Crystal	Space group	Functional	Result	experiment
trigonal Mo2Ta2CN	P-3m1, trigonal	DFT-PBEsol	elastic constant C33 462.4 GPa; elastic constant C44 123.4 GPa; Drude plasma energy (mean over directions) 4.994 eV; Drude plasma energy (in the basal plane) 5.210 eV; Drude plasma energy (along c) 4.530 eV; resistivity times mean free path, ρλ (mean over directions) 10.08 10⁻¹⁶ Ω m²	-
LiSrP	P4/nmm	GAM	elastic constant C33 57.21 GPa; elastic constant C44 31.04 GPa; Poisson's ratio (Hill average) 0.213; longitudinal speed of sound in a polycrystal 5.043 km/s; transverse speed of sound in a polycrystal 3.046 km/s; elastic Debye temperature 357.1 K	-
tetragonal AgPtSr2N	P4/mmm, tetragonal	DFT-PBEsol	elastic constant C33 279.5 GPa; elastic constant C44 27.86 GPa; Drude plasma energy (in the basal plane) 3.418 eV; resistivity times mean free path, ρλ (mean over directions) 18.05 10⁻¹⁶ Ω m²; resistivity times mean free path, ρλ (in the basal plane) 27.48 10⁻¹⁶ Ω m²; resistivity times mean free path, ρλ (along c) 10.70 10⁻¹⁶ Ω m²	-
hexagonal Hf4C2SbP	P-6m2, hexagonal	DFT-PBEsol	elastic constant C33 313.2 GPa; elastic constant C44 132.8 GPa; Poisson's ratio (Hill average) 0.270; longitudinal speed of sound in a polycrystal 5.015 km/s; transverse speed of sound in a polycrystal 2.816 km/s; elastic Debye temperature 371.5 K	-
SrBi2O6	P-31m	DFT-r2SCAN	elastic constant C33 82.03 GPa; elastic constant C44 37.17 GPa; Poisson's ratio (Hill average) 0.302; longitudinal speed of sound in a polycrystal 4.387 km/s; transverse speed of sound in a polycrystal 2.338 km/s; elastic Debye temperature 307.9 K	-
tetragonal ZnAuAl2Ba	I4mm, tetragonal	DFT-PBEsol	elastic constant C33 85.97 GPa; elastic constant C44 43.61 GPa; Drude plasma energy (mean over directions) 4.896 eV; Drude plasma energy (in the basal plane) 5.163 eV; Drude plasma energy (along c) 4.312 eV; resistivity times mean free path, ρλ (mean over directions) 13.41 10⁻¹⁶ Ω m²	-
tetragonal Mg2SiSe4	I-42m, tetragonal	DFT-HSE06	elastic constant C33 37.34 GPa; elastic constant C44 20.96 GPa; Poisson's ratio (Hill average) 0.311; longitudinal speed of sound in a polycrystal 3.807 km/s; transverse speed of sound in a polycrystal 1.996 km/s; elastic Debye temperature 221.0 K	-
hexagonal InSc5	P-62m, hexagonal	DFT-PBEsol	elastic constant C33 113.8 GPa; elastic constant C44 37.49 GPa; Drude plasma energy (mean over directions) 2.311 eV; Drude plasma energy (in the basal plane) 1.923 eV; Drude plasma energy (along c) 2.937 eV; resistivity times mean free path, ρλ (mean over directions) 17.36 10⁻¹⁶ Ω m²	-
hexagonal SnAs	P6_3/mmc, hexagonal	DFT-r2SCAN	elastic constant C33 176.2 GPa; elastic constant C44 47.31 GPa; Poisson's ratio (Hill average) 0.231; longitudinal speed of sound in a polycrystal 4.414 km/s; transverse speed of sound in a polycrystal 2.610 km/s; elastic Debye temperature 297.5 K	SnAs (Fm-3m): Debye temperature 235 K (calorimetric)
trigonal MoTi4Nb	P3m1, trigonal	DFT-PBEsol	elastic constant C33 213.9 GPa; elastic constant C44 31.65 GPa; Drude plasma energy (mean over directions) 3.506 eV; Drude plasma energy (in the basal plane) 3.453 eV; Drude plasma energy (along c) 3.609 eV; resistivity times mean free path, ρλ (mean over directions) 10.26 10⁻¹⁶ Ω m²	-
Hf2PdN	P63/mmc	DFT-PBEsol	elastic constant C33 364.8 GPa; elastic constant C44 67.26 GPa; Poisson's ratio (Hill average) 0.321; longitudinal speed of sound in a polycrystal 4.718 km/s; transverse speed of sound in a polycrystal 2.422 km/s; elastic Debye temperature 328.4 K	-
NbCoSi	P4/nmm	DFT-PBEsol	elastic constant C33 428.6 GPa; elastic constant C44 112.9 GPa; Drude plasma energy (mean over directions) 2.726 eV; Drude plasma energy (in the basal plane) 2.866 eV; Drude plasma energy (along c) 2.421 eV; resistivity times mean free path, ρλ (mean over directions) 21.62 10⁻¹⁶ Ω m²	-